{"compound": "Ca3CoSi2O8", "space_group": "#15", "method": "r2SCAN meta-GGA", "max. atomic spin moment m_s [μB]": 2.720}
{"compound": "WVSe2Te2", "space_group": "P-6m2", "system": "spins ferromagnetic", "method": "rev-vdW-DF2", "max. atomic spin moment m_s [μB]": 0.748}
{"compound": "Mn5Re2O12", "space_group": "C2/m", "method": "r2SCAN meta-GGA", "max. atomic spin moment m_s [μB]": 4.400}
{"compound": "GeVFeO4", "space_group": "#19", "method": "PBE+U", "max. atomic spin moment m_s [μB]": 3.750}
{"compound": "HfNi3B4", "space_group": "#176", "method": "DFT (PBE)", "max. atomic spin moment m_s [μB]": 0.000}
{"compound": "KNaFeF4", "space_group": "#107", "system": "under an applied pressure of 3 GPa", "method": "vdW-DF2", "max. atomic spin moment m_s [μB]": 3.515}
{"compound": "Eu2Co12Ni3Cd2", "space_group": "#166", "method": "PBE+U", "max. atomic spin moment m_s [μB]": 6.720}
{"compound": "NdRh2As2", "space_group": "P4/nmm", "method": "WC", "max. atomic spin moment m_s [μB]": 3.229}
{"compound": "AgCrHfS4", "space_group": "P2/m", "system": "+1.6% uniaxial strain along [100]", "method": "DFT (PBEsol)", "max. atomic spin moment m_s [μB]": 2.779, "energy relative to the unstrained structure [meV per atom]": 1.476, "axial stress under uniaxial loading (tensile positive) [GPa]": 1.587}
{"compound": "Li3SbNi2O6", "space_group": "#15", "system": "+0.75% biaxial strain parallel to (100)", "method": "DFT (PBE)", "max. atomic spin moment m_s [μB]": 1.535, "energy relative to the unstrained structure [meV per atom]": 0.800, "average in-plane stress (tensile positive) [GPa]": 2.039, "measured": "unstrained Li3SbNi2O6 (C2/m): ordered moment = 1.62 μB (for Ni, low-temperature neutron powder diffraction)"}
{"compound": "Ni4Co4CN", "space_group": "#123", "method": "HSE06 hybrid DFT", "max. atomic spin moment m_s [μB]": 2.160}
{"compound": "CuCdFeF6", "space_group": "#163", "method": "PBE+U", "max. atomic spin moment m_s [μB]": 4.300}
{"compound": "CdCl2-type NiCl2", "space_group": "R-3m", "method": "rev-vdW-DF2", "max. atomic spin moment m_s [μB]": 1.412, "measured": "ordered moment = 2.11 μB (for Ni)"}
{"compound": "InVP2Cl2", "space_group": "#6", "system": "-1% biaxial strain parallel to (100)", "method": "rev-vdW-DF2", "max. atomic spin moment m_s [μB]": 1.741, "energy relative to the unstrained structure [meV per atom]": 0.722, "average in-plane stress (tensile positive) [GPa]": -0.525}
{"compound": "TiVO4", "space_group": "#44", "method": "HSE03", "max. atomic spin moment m_s [μB]": 0.811}
{"compound": "NiAlF5", "space_group": "#12", "system": "+0.8% biaxial strain parallel to (001)", "method": "r2SCAN meta-GGA", "max. atomic spin moment m_s [μB]": 1.802}
{"compound": "La2FeSiO6", "space_group": "P-1", "method": "HSEsol", "remark": "not the ground state", "max. atomic spin moment m_s [μB]": 3.402}
{"compound": "MnSe", "space_group": "#166", "method": "SCAN", "max. atomic spin moment m_s [μB]": 4.344}
{"compound": "Sr2RuSnO6", "space_group": "#123", "system": "under an applied pressure of 5 GPa", "method": "HSE06 hybrid DFT", "max. atomic spin moment m_s [μB]": 1.472}
{"compound": "VSe2", "system": "sheet, +1% biaxial strain in its plane", "method": "DFT (PBE)", "max. atomic spin moment m_s [μB]": 1.015, "energy relative to the unstrained structure [meV per atom]": 2.053, "average in-plane stress (tensile positive) [N/m]": 1.065}
{"compound": "CrSBr", "space_group": "#59", "system": "ferromagnetic order", "method": "rev-vdW-DF2", "max. atomic spin moment m_s [μB]": 2.885, "measured": "CrSBr (Pmmn): ordered moment = 3.09 μB (for Cr, at 1.8 K, by neutron diffraction, on a powder)"}
{"compound": "Na2CoV3O10", "space_group": "Pm", "method": "r2SCAN meta-GGA", "max. atomic spin moment m_s [μB]": 2.810}
{"compound": "In2Cr2O7", "space_group": "#166", "method": "PBE+U", "max. atomic spin moment m_s [μB]": 2.940}
{"compound": "Re2O4Cl5", "space_group": "P1", "method": "r2SCAN meta-GGA", "max. atomic spin moment m_s [μB]": 0.782}